Calculated properties

In the lab, PtPb (P63/mmc) shows a volume of 21.49 Å³/atom (diffraction). Calculations on hexagonal PtPb with PBE yield a mean atomic volume of 23.2 Å³/atom.

When FeP4 (P21/c) is measured, the band gap is 0.32 eV (monoclinic, 300 K, thermal gap, twice the resistivity activation energy, resistivity vs temperature). Calculations on α-FeP4 in P21/c (on the r2SCAN structure) with HISS yield a calculated bandgap energy of 2.46 eV.

Experimentally, Ir (Fm-3m) has a shear modulus of 209 GPa (polycrystal, 298 K), a Young's modulus of 517 GPa (fcc, 293 K, static), a Poisson's ratio of 0.26 (fcc, 298 K, annealed), a C11 of 580 GPa (single crystal, 300 K) and a C12 of 242 GPa (fcc, 298 K). With r²SCAN+D4, we obtain for fcc Ir in Fm-3m a shear modulus (isotropic average) of 245 GPa, a polycrystalline Young's modulus E of 607 GPa, an orientation-averaged Poisson's ratio of 0.240, an elastic stiffness constant C11 of 650 GPa, an elastic stiffness constant C12 of 259 GPa and an elastic stiffness constant C13 of 259 GPa.

Experiment gives Gd (P63/mmc) a saturation moment per atom of 7.63 μB (hcp). Calculations on alpha-Gd with vdW-DF3-opt2 (remark: in its own antiferromagnetic order) yield a magnetic moment per atom of 0.00 Bohr magnetons per atom.

In the lab, CuSO4·5H2O (P-1) shows a = 5.968, b = 6.096, c = 10.637 Å (single crystal, 100 K, single-crystal X-ray diffraction, on the paper's own axes). Calculations on chalcanthite (CuSO4·5H2O) with BLYP yield a lattice parameter a of 6.051 Å, a length of lattice vector b of 6.140 Å, a cell parameter along the c axis of 11.586 Å, an α of 79.44 °, a lattice angle β of 81.79 ° and an angle between the a and b axes of 74.76 °.

Experiment gives SrMn2As2 (P-3m1) a = 4.29, c = 7.24 Å (trigonal, corrugated honeycomb Mn layers, single crystal, 5 K, single-crystal neutron diffraction). With vdW-DF-cx, we obtain for SrMn2As2 in P-3m1 a lattice parameter a of 4.158 Å and a cell parameter along the c axis of 7.186 Å.

Calculations on KPb2Cl5 in P2_1/c with optB88-vdW (remark: it relaxed far from the starting structure) yield an elastic stiffness constant C33 of 39.6 GPa, an elastic stiffness constant C44 of 13.0 GPa and an elastic stiffness constant C66 of 16.4 GPa.

In experiments on LuC2 (I4/mmm), the formation enthalpy is -117 kJ/mol (298 K). Calculations on CaC2-type LuC2 in I4/mmm with PBE yield an E_f of -0.15 eV per atom.